## Mg2Cd2S3Te(11-20) surface in R3m, t_film = 6.3 Å
HSE06 results
calculated energy gap: 2.76 eV

## BaSrZnAl(11-20) surface in R3m, t_film = 8.9 Å
LDA results
calculated energy gap: 0.00 eV

## Hf3S4SeTe in Cm
HSE12s results
calculated energy gap: 0.61 eV

## CsK2Br3 in P-3m1
r2SCAN results
calculated energy gap: 4.91 eV

## LuAlH5F in I4mm
PBEsol+D3(BJ) results
calculated energy gap: 2.48 eV

## Ga2PAs in P2_1/m
HSE06 results
calculated energy gap: 1.08 eV
experimental value: Ga2PAs (alloy, F-43m): band gap 2.0 eV (300 K)

## Hf4C2AsTe in P-6m2
HSE12s results
calculated energy gap: 0.00 eV

## MgHg3SeTe3(11-20) surface in R3m, t_film = 11.3 Å
PBEsol results
calculated energy gap: 0.66 eV

## Ta2NbO6(101) surface in P4_2/mnm, t_film = 8.6 Å
HSE06 results
calculated energy gap: 0.71 eV

## EuCdPb in P6_3mc
PBEsol results
calculated energy gap: 0.00 eV

## BaSrCdAs2 in Cmc21, (100) surface, 9.0 Å film
HSE06 results
calculated energy gap: 1.09 eV

## Ba2InO3Cl(100) surface in P4/nmm, t_film = 8.4 Å
HSE06 results
calculated energy gap: 2.82 eV

## metallic rhodium (Rh) in R-3m
r2SCAN results
calculated energy gap: 0.00 eV
experimental value: Rh (Fm-3m): band gap 0 eV (a metal, no gap)

## PdSn(11-20) surface in P6_3/mmc, t_film = 6.1 Å
EV93 results
calculated energy gap: 0.00 eV
experimental value: bulk PdSn (B31, Pnma): band gap 0 eV (a metal, no gap)

## SnZnHg2S4 in P-42m
N12 results
calculated energy gap: 0.34 eV

## ScPtAgIn, (110) film, approximately 12 Å thick
HSE06 results
calculated energy gap: 0.00 eV

## Pd2AgGa, (110) film, ca. 8 Å thick, outermost silver exchanged for lithium
HSE06 results
calculated energy gap: 0.00 eV

## cubic Cs2NaAlF6 in Fm-3m, (110) surface, 12.1 Å film
r2SCAN results
calculated energy gap: 6.23 eV

## Pd4AuCu in P4/mmm, (110) surface, 11.7 Å film
HSE06 results
calculated energy gap: 0.00 eV

## BiSb2GaSe6 in Cm
rVV10 results
calculated energy gap: 0.36 eV

## NaZrS2 in R-3m
LDA results
calculated energy gap: 0.00 eV

## Sr3Bi2O in Cmcm, (110) surface, 11.3 Å film
HISS results
calculated energy gap: 0.00 eV

## In2TeSe in P2/m
HSE06+D3(BJ) results
calculated energy gap: 0.91 eV

## NbW6Mo5 in Immm
LDA results
calculated energy gap: 0.00 eV